Simulation summary

Lu3YMg2B4 (P-3m1) by r²SCAN => enthalpy of formation -0.4 eV atom⁻¹
BiGeSbSe4 (R3m) by r²SCAN+rVV10 (remark: without LO-TO splitting) => maximum zone-center phonon frequency (no LO-TO splitting) 203 cm-1
titania(B) by vdW-DF3-opt2 => crystallographic density D_x 3.70 g/cm3; vs expt.: density = 3.73 g/cm³ (TiO2(B), monoclinic)
tetragonal tellurium dioxide (P4_12_12) by DD-r²SCANH with spin-orbit coupling => computed band gap 5.5 eV; vs expt.: optical gap = 3.75 eV (α)
tetragonal KGe2Br5 (I4/mcm) by r²SCAN+rVV10 => magnetization M 0.0 μB/atom
orthorhombic Zn2PoO3Cl2 (Pnma) by r²SCAN => ε_∞ 3.99
orthorhombic CsPb2Nb3O10 (Pmc2_1) by r²SCAN => crystallographic density D_x 6.72 g/cm3, formation energy with respect to competing phases 0 meV atom⁻¹, E_coh per atom 5.87 eV atom⁻¹
RbSmSe2 (R-3m) by r²SCAN+rVV10 => mean atomic volume 31 Å^3/atom; vs expt.: volume = 31.26 Å³/atom (153 K, diffraction)